Compound & Symmetry & Case & Method & Remark & Result & lab value \\
\hline
CuAlSeTe & R3m & - & PET-OMat-S (machine-learned potential) & - & C44 16.37 GPa; Poisson's ratio (Voigt–Reuss–Hill average) 0.375; polycrystalline longitudinal elastic wave velocity vl 3.829 km s⁻¹; polycrystalline transverse sound velocity 1.714 km s⁻¹; Debye temperature derived from elastic moduli 195.9 K & - \\
monoclinic TiVPtSe6 & #8 & - & HSE06+D3(BJ) & - & theoretical energy gap 0.00 eV & - \\
rhombohedral Al6O & #166 & - & r²SCAN & - & calculated density 1.961 g/cm³; mean nearest-neighbor separation 2.122 Å; length of lattice vector a 7.373 Å; unit-cell edge length c 19.20 Å; d_avg (Al site to first-shell neighbours) 2.542 Å & - \\
trigonal MgBe2Zn3Te6 & #156 & - & r2SCAN+D3(BJ) & - & direction-averaged hole mass mh (harmonic mean) 0.361 mₑ & - \\
monoclinic SrMg2F6 & #12 & - & BEEF-vdW & - & theoretical energy gap 7.15 eV & - \\
hexagonal ScZrNi4Al2 & #187 & - & TM & - & atomic volume 14.3 Å3/atom & - \\
Na2MgHgF6 & R3 & R3 order with 77% unlike pairs & r²SCAN & - & heat of formation -2.83 eV per atom & - \\
hexagonal BTe3O3F15 & #176 & biaxial ε∥ = -1.5%, (0001) plane & HSE06+D3 & - & theoretical energy gap 6.50 eV & - \\
monoclinic CsAgAu2Se2 & #12 & biaxial ε∥ = -0.8%, (001) plane & GGA-PBEsol & - & theoretical energy gap 1.32 eV & - \\
monoclinic C8H10N2 & #14 & pressurized to 4 GPa & rVV10 & - & direction-averaged hole mass mh (harmonic mean) 1.381 mₑ & - \\
hexagonal Sc3CoGa3Ge2 & #189 & +1.5% [1-100] uniaxial strain & PET-MAD-S 1.6 (machine-learned potential) & - & atomic volume 16.8 Å3/atom & - \\
monoclinic RbCo3O6 & #12 & biaxial ε∥ = +1%, (010) plane & GGA-PBEsol & - & magnetic moment 0.20 μ_B/atom & - \\
tetragonal Ru3CoNiAl5 & #99 & pressurized to 4 GPa & r²SCAN & - & electronic DOS in a window of about ±0.2 eV centered on the Fermi energy 0.500 states/eV per atom & - \\
Ti7GaN2 & Fm-3m & - & MACE-MPA-0 (machine-learned potential) & - & heat of formation -0.90 eV per atom & - \\
Ag3Cu3P2S8 & P1 & - & r²SCAN & - & theoretical energy gap 1.51 eV & Ag1.5Cu1.5PS4 (alloy, Pmn21): band gap 2.37 eV (diffuse reflectance) \\
triclinic C5H4N2O3S2 & #2 & - & DFT-LDA & doubtful: it includes the strain energy of another functional's geometry & heat of formation -0.56 eV per atom & - \\